Calculated properties

formula & space group & case & theory & remark & result & measured \\
\hline
Rb2Ag2HfTe4 & C2/m & ε_biax = +2% in the (001) plane & HSE06 & - & calculated min. direct gap 0.582 eV & - \\
CoPt2Ni9 & P4/mmm & - & TM & - & electronic DOS in a window of about ±0.4 eV centered on the Fermi energy 1.285 states/eV per atom; spin polarization near the Fermi level -63.80 %; largest local spin magnetic moment μ_spin 1.889 Bohr magnetons & - \\
aluminum monoselenide (AlSe) & - & sheet, in-plane ε_xx = ε_yy = +2% & PBEsol & - & CBM depth below vacuum 3.95 eV & - \\
Cs2RbKCd4P4 & C2/m & ε_biax = +1% in the (010) plane & PET-OMat-S (machine-learned potential) & - & atomic volume 32.4 A^3/atom & - \\
KNaSr2Cl6 & R3 & under uniaxial strain of +1.5% in the [11-20] direction & PET-OMat-S+D3(BJ) (machine-learned potential) & - & atomic volume 30.8 A^3/atom & - \\
Fe5Co2Pt & R3m & +4.5% biaxial strain in the (0001) plane, other dimensions held & r2SCAN & - & calculated energy band gap 0.00 eV & - \\
ScHfFeGe2 & C2/m & - & AM05 & - & electronic DOS in a window of about ±0.2 eV centered on the Fermi energy 0.685 states/eV per atom & - \\
indium(III) antimonide (InSb) & P-6m2 & - & PBEsol & - & atomic volume 26.0 A^3/atom & InSb (F-43m): volume = 33.98 Å³/atom (diffraction) \\
orthorhombic BTO & - & sheared by +1.5% between the [010] and [100] axes & r2SCAN & - & CBM effective mass 0.83 m_e & unstrained BaTiO3 (phase not stated): electron mass = 10 m_e (smallest effective mass, slightly oxygen-deficient) \\
HfZr3N4 & C2/m & - & WC & - & electronic DOS in a window of about ±0.2 eV centered on the Fermi energy 0.319 states/eV per atom & - \\
C14H14N4O4 & P-1 & - & r2SCAN+rVV10 & - & atomic volume 9.0 A^3/atom & volume = 9.93 Å³/atom (298 K, diffraction) \\
ordered Si0.5Ge0.2Sn0.3 & Imm2 & - & PBEsol & - & ΔH_f 0.11 eV/atom & - \\
C14H10N4S4 & C2/m & - & r2SCAN+D3(BJ) & - & ΔH_f 0.09 eV/atom & - \\
carbon ditelluride (CTe2) & Pbcn & under 0.5 GPa pressure & rSCAN & - & calculated energy band gap 0.76 eV & - \\
CrTl & Fd-3m & - & PBEsol & - & lowest zone-centre optic mode frequency (negative when imaginary) 69.59 cm⁻¹ & - \\
Cs2MoBr5I & I4mm & - & HSE06 & doubtful: the run may have ended in a false, metastable or unconverged electronic or spin state & calculated energy band gap 0.00 eV & - \\